DFT results

Calculations on C4Nb5Ta2Ti [P3m1] with DFT (PBEsol) yield a lattice constant a of 3.093 Å, a lattice constant c of 19.70 Å, a density of 9.384 g/cm³ and a mean distance to the nearest neighbour of 2.170 Å.
With vdW-DF-cx, we obtain for Fe2GaSb [Pmn21] a net moment of 0.92 μB/atom.
Calculations on Fe4O12TeW [Cmmm] with PET-OMat-S (machine-learned potential) (remark: without LO-TO splitting) yield a top optical phonon of 814 cm-1.
With WC, we obtain for AlTaO4 [Cmmm] (+5.4% shear strain between [100] and [001]) an energy relative to the unstrained cell of 10.90 meV/atom and a shear stress of 6.256 GPa.
With DFT-LDA, we obtain for CoFeNi [Imm2] (uniaxial [010] strain of +3%, laterally clamped) a mean Fermi velocity of 2.218 10⁵ m/s, a largest spin moment on one atom of 2.218 μB, an energy relative to the unstrained cell of 6.055 meV/atom and a uniaxial stress, positive in tension of 8.004 GPa.
With DFT (PBE), we obtain for GeO4Zr [Cmmm] a calculated band gap of 1.44 eV.
With DFT (PBEsol), we obtain for an atomically thin sheet of O2Rh a density of states within about 0.2 eV of the Fermi level of 0.951 states/eV per atom.
Experimentally, O2Sn (P42/mnm) has a formation enthalpy of -580.9 kJ/mol (298 K, Barin thermochemical tables). Calculations on cassiterite (O2Sn) (rutile-type starting structure) with r2SCAN meta-GGA yield an energy of formation of -1.87 eV/atom.
With revPBE, we obtain for ReS2Se2Sn [P3m1] a net moment of 0.15 μB/atom.
With DFT (PBEsol), we obtain for BeHg2Zn [P21] (-1.5% uniaxial deformation along [001]) a volume of 17.6 Å³/atom.
With DFT (PBEsol), we obtain for AlBN2 [R3m] (-0.5% uniaxial deformation along [0001]) (remark: doubtful) a hole mass (harmonic mean over directions) of 0.700 m_e.
With DFT-LDA, we obtain for AlP [P63/mmc] (remark: without LO-TO splitting) a top optical phonon of 545 cm-1.